Simulation summary

PET-MAD-S 1.6 (machine-learned potential) run on HfZrTi2Ni4Ge4 [Pm], +1.12% shear strain between [010] and [001] (remark: without LO-TO splitting) finished: highest zone-center phonon = 293 cm-1
rVV10 run on dehydroxylated pyrophyllite (Al₂Si₄O₁₁) (remark: without LO-TO splitting) finished: highest zone-center phonon = 1078 cm-1
revPBE0+SOC run on InGa5ScSb7 [R3m] finished: volume = 31.2 Å³/atom
DFT (LDA) run on CuAg2C3N3SeS2 [Cm] finished: hole mass (harmonic mean over directions) = 0.564 m_e, energy of mixing from CuAg2C3N3S3 and CuAg2C3N3Se3 in the Cm structure = -1.362 meV/atom
DFT-PBEsol run on Ga₃P₂Sb [#119], at 6 GPa (remark: without LO-TO splitting) finished: highest zone-center phonon = 371 cm-1 [observed: Ga3P2Sb (alloy, F-43m): highest zone-centre phonon 335 cm⁻¹ (film, Raman scattering)]
DFT-r2SCAN run on Zn₂Rb₂OSe₂ [#12], +1% uniaxial strain along [100] finished: lattice constant a = 12.47 Å, lattice constant b = 4.075 Å, lattice constant c = 7.823 Å, density = 4.668 g/cm³, mean distance to the nearest neighbour = 2.371 Å, shortest distance from O to its first shell of neighbours = 1.895 Å
PET-OMAD-S (machine-learned potential) run on CoRhSi4 [P4/mmm] finished: volume = 13.6 Å³/atom
DFT-PBEsol run on BaCdCu2P2 [P-3m1], on the lattice of BaMgCu2P2 finished: computed band gap = 0.00 eV
sX-LDA run on VClBr₃ [#31], at 1 GPa finished: computed band gap = 1.75 eV
DFT-HSE06 run on Cs2KH6N3 [Cm] finished: mean distance from Cs to its 14 nearest neighbours = 3.282 Å, mean distance from K to its 14 nearest neighbours = 3.049 Å
DFT-PBEsol run on Pb₆SSe₅ [#12], +1% biaxial strain in the (100) plane finished: volume = 28.2 Å³/atom
DFT (LDA) run on wurtzite MgS [#186], started as wurtzite finished: volume = 21.9 Å³/atom [observed: MgS (Fm-3m): volume 17.61 Å³/atom (diffraction)]
DFT-PBEsol run on Ba2CN2F2 [P-3m1] finished: volume = 19.6 Å³/atom
DFT-PBEsol run on Si₂CGe [#156], +1.6% biaxial strain in the (0001) plane finished: volume = 15.3 Å³/atom
r2SCAN+rVV10 run on PtCd₂O₄ [#55] finished: electron effective mass = 0.27 m_e
DFT-HSE06 run on Ag₂RuSc₃ [#123], -1% uniaxial strain along [001] finished: density of states within about 0.2 eV of the Fermi level = 0.502 states/eV per atom, energy relative to the unstrained cell = 0.899 meV/atom, uniaxial stress, positive in tension = -0.973 GPa